Task: estimate the PBEsol result for Cd2GeSiP4 in I-4.
Answer: mean atomic volume 21.5 Å³ per atom

Task: estimate the PET-MAD-S 1.6 (machine-learned potential) result for Zn2TiO4 in Pbam.
Answer: mean atomic volume 10.7 Å³ per atom
When Zn2TiO4 (P4322) is measured, the volume is 10.81 Å³/atom (diffraction).

Task: estimate the LDA result for TaRhPb in F-43m.
Answer: mean atomic volume 19.5 Å³ per atom

Q: What does N12 give for Ca4Co4BCSi2 in C2/m?
A: The mean atomic volume is 16.8 Å³ per atom.